HSE06 gives C16H10CrO6S (P2_1/m, monoclinic) a calculated direct band gap of 2.82 eV and a calculated band gap in the presence of spin-orbit coupling of 2.82 eV.
r2SCAN predicts that Y2MgSe4 (I-42d, tetragonal) has a calculated direct band gap of 2.14 eV.
HSE06 predicts that Hf2ON2 (P1, triclinic) has a calculated direct band gap of 2.35 eV, a calculated band gap in the presence of spin-orbit coupling of 2.04 eV and a calculated direct gap E_g,dir with spin-orbit coupling included of 2.34 eV.
HSE06 gives KC3O4N3 (C2/m) a calculated direct band gap of 1.91 eV and a calculated band gap in the presence of spin-orbit coupling of 1.61 eV.
HSE06 predicts that Na2MgBr4 (Cmmm) has a calculated direct band gap of 5.48 eV, a calculated band gap in the presence of spin-orbit coupling of 5.33 eV and a calculated direct gap E_g,dir with spin-orbit coupling included of 5.33 eV.
HSE06 gives orthorhombic terbium chromite (remark: 4f levels left out) a calculated direct band gap of 4.50 eV. In experiments on TbCrO3 (Pnma), the optical gap is 3.27 eV (from a Tauc plot for a direct gap, at an unstated temperature, by diffuse reflectance, on a powder).
HSE06 predicts that CsBeH3 (C2/m, monoclinic) has a calculated direct band gap of 5.63 eV and a calculated band gap in the presence of spin-orbit coupling of 5.20 eV.
HSE06 predicts that Ac2O2(CO3) (Cmcm, orthorhombic) has a calculated direct band gap of 5.47 eV, a calculated band gap in the presence of spin-orbit coupling of 5.20 eV and a calculated direct gap E_g,dir with spin-orbit coupling included of 5.38 eV.
r2SCAN gives CaYb2O4 (Pnma) a calculated direct band gap of 0.60 eV and a calculated band gap in the presence of spin-orbit coupling of 0.31 eV.
r²SCAN+U gives Ca3CoNb2O9 (P2_1/c, monoclinic) a calculated direct band gap of 2.99 eV.
HSE06 predicts that Li2VF5 (C2/c) has a calculated direct band gap of 3.74 eV.
HSE06 predicts that cubic silicon pyrophosphate (Pa-3, cubic) has a calculated direct band gap of 7.94 eV and a calculated band gap in the presence of spin-orbit coupling of 7.94 eV.